First-principles data

Calculations on NbCoSi2 (P4/nmm) with HSE06 yield a calculated energy band gap of 0.00 eV.
Calculations on Ga5As4Sb (Cm, monoclinic) with HSE06 yield a calculated energy band gap of 0.92 eV.
In the lab, unstrained Ba2ZrTiO6 (alloy, Pm-3m) shows a band gap of 3.3 eV (diffuse reflectance). Calculations on Ba2ZrTiO6 (Fm-3m) (-0.75% uniaxial strain along [111]) with HSE06 yield a calculated energy band gap of 3.84 eV.
With HSE06, we obtain for InAl2P2Bi (I-4m2, tetragonal) a calculated energy band gap of 1.10 eV.
In the lab, GaS (P63/mmc) shows a band gap of 2.58 eV (2H beta layered hexagonal, 300 K, optical absorption). Calculations on hexagonal gallium(II) sulfide with HSE06+D3(BJ) yield a calculated energy band gap of 2.22 eV.
Calculations on Ni2RhAl (P4/mmm) with r2SCAN+rVV10 yield a calculated energy band gap of 0.00 eV.
Calculations on MoPt2Au2 (P-3m1) with HISS yield a calculated energy band gap of 0.00 eV.
Experimentally, TiS2 (C6, P-3m1) has an optical gap of 0.7 eV (298 K, Ti1+xS2, x near 0). Calculations on titanium disulfide (P63mc, hexagonal) with rev-vdW-DF2 yield a calculated energy band gap of 0.00 eV.